DFT results

We ran GGA-PBEsol on Pt2Ga3 (P-3m1, trigonal) (in the Pt2Al3 lattice) and found that its basal-plane resistivity due to electron-phonon scattering at 300 K is 12.52 micro-ohm cm, its phonon-induced electrical resistivity in the c direction at 300 K is 26.44 micro-ohm cm, its electron-phonon coupling strength λ is 0.371 and its average distance an electron travels between collisions at 300 K is 11.68 nm. We ran GGA-PBEsol on Li5Sn2 (R-3m) and found that its basal-plane resistivity due to electron-phonon scattering at 300 K is 16.02 micro-ohm cm, its phonon-induced electrical resistivity in the c direction at 300 K is 17.04 micro-ohm cm, its electron-phonon coupling strength λ is 0.266 and its average distance an electron travels between collisions at 300 K is 14.95 nm. We ran r²SCAN on cubic Laves phase ZrZn2 (-3% [001] uniaxial strain, lateral dimensions fixed) (remark: doubtful) and found that its basal-plane resistivity due to electron-phonon scattering at 300 K is 82.69 micro-ohm cm, its phonon-induced electrical resistivity in the c direction at 300 K is 91.91 micro-ohm cm and its average distance an electron travels between collisions at 300 K is 1.440 nm. When Ag (ε_biax = +1.5% in the (001) plane) is calculated with r²SCAN (remark: doubtful: the k-mesh, or the interpolation on it, may be too coarse), the basal-plane resistivity due to electron-phonon scattering at 300 K is 1.811 micro-ohm cm, the phonon-induced electrical resistivity in the c direction at 300 K is 1.798 micro-ohm cm, the electron-phonon coupling strength λ is 0.142 and the average distance an electron travels between collisions at 300 K is 48.69 nm. In the lab, unstrained Ag (Fm-3m) shows a resistivity of 1.62 μΩ cm (bulk) and an electron–phonon coupling constant of 0.11 (tunnelling). In the lab, unstrained Ag (fcc, Fm-3m) shows a resistivity of 1.6 μΩ cm (293 K). We ran r²SCAN on CuAl3 (I4/mmm) and found that its basal-plane resistivity due to electron-phonon scattering at 300 K is 4.268 micro-ohm cm, its phonon-induced electrical resistivity in the c direction at 300 K is 4.850 micro-ohm cm, its electron-phonon coupling strength λ is 0.419 and its average distance an electron travels between collisions at 300 K is 14.46 nm. When CsCl-type RuAl ((111) biaxial strain, ε∥ = -2.25%, ε⊥ = 0) is calculated with GGA-PBEsol, the basal-plane resistivity due to electron-phonon scattering at 300 K is 5.762 micro-ohm cm, the phonon-induced electrical resistivity in the c direction at 300 K is 5.981 micro-ohm cm, the electron-phonon coupling strength λ is 0.349 and the average distance an electron travels between collisions at 300 K is 9.866 nm. As measured, unstrained RuAl (Pm-3m) has a resistivity of 14.3 μΩ cm (polycrystal, 300 K, van der Pauw). When TaW2CN2 (P-6m2, hexagonal) (in the TaNb2CN2 lattice) is calculated with r²SCAN, the basal-plane resistivity due to electron-phonon scattering at 300 K is 24.78 micro-ohm cm, the phonon-induced electrical resistivity in the c direction at 300 K is 24.76 micro-ohm cm, the electron-phonon coupling strength λ is 0.458 and the average distance an electron travels between collisions at 300 K is 5.905 nm. When AlB2-type HfB2 (P6/mmm, hexagonal) is calculated with GGA-PBEsol, the basal-plane resistivity due to electron-phonon scattering at 300 K is 4.401 micro-ohm cm, the phonon-induced electrical resistivity in the c direction at 300 K is 5.465 micro-ohm cm, the electron-phonon coupling strength λ is 0.122 and the average distance an electron travels between collisions at 300 K is 49.19 nm. In the lab, it shows a resistivity of 10 μΩ cm and a resistivity of 11 μΩ cm. We ran GGA-PBEsol on Ir (+1.2% [001] uniaxial strain) and found that its basal-plane resistivity due to electron-phonon scattering at 300 K is 4.507 micro-ohm cm, its phonon-induced electrical resistivity in the c direction at 300 K is 4.408 micro-ohm cm, its electron-phonon coupling strength λ is 0.405 and its average distance an electron travels between collisions at 300 K is 8.848 nm. Experiment gives unstrained Ir (Fm-3m) an electron–phonon coupling constant of 0.34 (by McMillan's formula, from Tc and Debye temperature with mu* = 0.13). Experiment gives unstrained Ir (fcc, Fm-3m) a resistivity of 4.7 μΩ cm (298 K) and a resistivity of 4.9 μΩ cm (298 K). We ran GGA-PBEsol on Ru3Pt (P-6m2, hexagonal) and found that its basal-plane resistivity due to electron-phonon scattering at 300 K is 8.623 micro-ohm cm, its phonon-induced electrical resistivity in the c direction at 300 K is 16.52 micro-ohm cm, its electron-phonon coupling strength λ is 0.385 and its average distance an electron travels between collisions at 300 K is 6.777 nm. We ran r²SCAN on ZrTaC2 (P-6m2) and found that its basal-plane resistivity due to electron-phonon scattering at 300 K is 70.02 micro-ohm cm, its phonon-induced electrical resistivity in the c direction at 300 K is 47.26 micro-ohm cm, its electron-phonon coupling strength λ is 1.615 and its average distance an electron travels between collisions at 300 K is 1.916 nm. We ran GGA-PBEsol on NiAs-type SnCu (P63/mmc) (+1% uniaxial strain along [0001]) and found that its basal-plane resistivity due to electron-phonon scattering at 300 K is 5.091 micro-ohm cm, its phonon-induced electrical resistivity in the c direction at 300 K is 6.822 micro-ohm cm, its electron-phonon coupling strength λ is 0.324 and its average distance an electron travels between collisions at 300 K is 16.73 nm. When δ-Al3Ni2 (P-3m1, trigonal) (+3% [0001] uniaxial strain) is calculated with r²SCAN, the basal-plane resistivity due to electron-phonon scattering at 300 K is 4.708 micro-ohm cm, the phonon-induced electrical resistivity in the c direction at 300 K is 7.208 micro-ohm cm, the electron-phonon coupling strength λ is 0.138 and the average distance an electron travels between collisions at 300 K is 30.01 nm. When Pt ((001) biaxial strain, ε∥ = +3%, ε⊥ = 0) is calculated with r²SCAN, the basal-plane resistivity due to electron-phonon scattering at 300 K is 16.53 micro-ohm cm, the phonon-induced electrical resistivity in the c direction at 300 K is 16.98 micro-ohm cm, the electron-phonon coupling strength λ is 1.012 and the average distance an electron travels between collisions at 300 K is 3.450 nm. Experiment gives unstrained Pt (Fm-3m) a resistivity of 9.8 μΩ cm (annealed), a resistivity of 9.8 μΩ cm (293 K, conductivity) and an electron–phonon coupling constant of 0.6 (empirical, from tunnelling, Tc and specific heat). When HfZrC2 (P4/mmm, tetragonal) (in the HfTaC2 lattice) is calculated with GGA-PBEsol, the basal-plane resistivity due to electron-phonon scattering at 300 K is 11.05 micro-ohm cm, the phonon-induced electrical resistivity in the c direction at 300 K is 10.75 micro-ohm cm, the electron-phonon coupling strength λ is 0.145 and the average distance an electron travels between collisions at 300 K is 30.96 nm. When VMoCSi (P3m1, trigonal) is calculated with r²SCAN, the basal-plane resistivity due to electron-phonon scattering at 300 K is 67.88 micro-ohm cm, the phonon-induced electrical resistivity in the c direction at 300 K is 78.31 micro-ohm cm, the electron-phonon coupling strength λ is 0.823 and the average distance an electron travels between collisions at 300 K is 1.759 nm.